Simulation summary

Task: estimate the LDA (VWN) result for AlN in F-43m.
Answer: computed widest gap near the Fermi level 3.225 eV and computed gap between filled and empty levels 3.225 eV
Experimentally, it has a band gap of 5.34 eV (zincblende).

Task: estimate the HSE06@PBE result for neutral P_As (next to 4 In) in In5AlP4As2 in P3m1, No. 156 (calculated in a cell of 36 atoms).
Answer: computed widest gap near the Fermi level 1.244 eV and computed gap between filled and empty levels 1.244 eV

Task: estimate the PBE0@PBE result for stishovite (silica) in P4_2/mnm, No. 136.
Answer: computed widest gap near the Fermi level 7.900 eV and computed gap between filled and empty levels 7.900 eV
In the lab, it shows an optical gap of 8.75 eV (single crystal, 290 K, optical absorption threshold).

Q: What does rSCAN give for As substituting for S (next to 4 Cd) in Cd5HgS5Se in P31m (20% As)?
A: The computed widest gap near the Fermi level is 0.749 eV and the computed gap between filled and empty levels is 0.000 eV.

Q: What does r2SCAN+D3(BJ)-ATM give for Sn_In (site 3 of 3) in In3Al3AsSb5 in Pmm2, No. 25 (1/6 substitution)?
A: The computed widest gap near the Fermi level is 0.239 eV and the computed gap between filled and empty levels is 0.000 eV.

Q: What does DFT (LDA) give for Hf3SSe5 in P3m1, No. 156?
A: The computed widest gap near the Fermi level is 0.371 eV and the computed gap between filled and empty levels is 0.371 eV.

Task: estimate the GFN1-xTB (tight binding) result for ordered Ge0.25Si0.75 in Pmma, No. 51.
Answer: computed widest gap near the Fermi level 0.335 eV and computed gap between filled and empty levels 0.335 eV

Task: estimate the hybrid DFT (HSE06) result for manganese sulfide in I-4m2, No. 119.
Answer: computed widest gap near the Fermi level 3.419 eV, computed gap between filled and empty levels 3.419 eV and largest spin moment on one atom 4.250 μB
Experiment gives MnS (α, Fm-3m) an ordered moment of 5 μB (for Mn, 4.2 K).

Task: estimate the DFT (r2SCAN) result for neutral Sc_Ta (site 2 of 2) in YScTa2O8 in P2, No. 3 (calculated in a cell of 24 atoms).
Answer: computed widest gap near the Fermi level 4.231 eV and computed gap between filled and empty levels 0.000 eV

Task: estimate the DFT (r2SCAN) result for neutral Zn_Cd in CdZn3S3Se in Cm, No. 8 (+1.6% biaxial strain in the (001) plane of the ordered structure, 32-atom supercell).
Answer: computed widest gap near the Fermi level 1.967 eV and computed gap between filled and empty levels 1.967 eV

Q: What does AM05 give for neutral Vac_S (next to 3 Hg and 1 Zn) in CdHgZn2S4 in P3m1, No. 156 (biaxial ε∥ = +2.4% on (0001), 32 atoms/cell)?
A: The computed widest gap near the Fermi level is 1.185 eV and the computed gap between filled and empty levels is 1.185 eV.

Task: estimate the DFT (LDA) result for Al_Ga in GaBP2 in R3m, No. 160 (1/7 substitution) (remark: doubtful).
Answer: computed widest gap near the Fermi level 0.430 eV and computed gap between filled and empty levels 0.430 eV

Q: What does DFT (r2SCAN) give for Ag_Pt in half-Heusler yttrium platinum antimonide (1/16 substitution)?
A: The computed widest gap near the Fermi level is 0.461 eV and the computed gap between filled and empty levels is 0.000 eV.
In the lab, undoped YPtSb (F-43m) shows a band gap of 0.16 eV (high-temperature resistivity).

Task: estimate the PBE0@PBE result for Bi_P (next to 2 Al and 2 Ga) in InGaAl2P4 in P-4m2, No. 115 (doped with 25% bismuth).
Answer: computed widest gap near the Fermi level 1.420 eV and computed gap between filled and empty levels 1.420 eV

Q: What does HSE06@PBE give for zinc sulfide in Cm, No. 8?
A: The computed widest gap near the Fermi level is 3.182 eV and the computed gap between filled and empty levels is 3.182 eV.
Experimentally, ZnS (phase not stated) has a band gap of 3.8 eV (direct).

Q: What does HSE06@PBE give for neutral Vac_O (site 1 of 6) in ordered Hf0.25Zr0.75O2 in Amm2, No. 38 (calculated in a cell of 24 atoms)?
A: The computed widest gap near the Fermi level is 3.756 eV and the computed gap between filled and empty levels is 2.006 eV.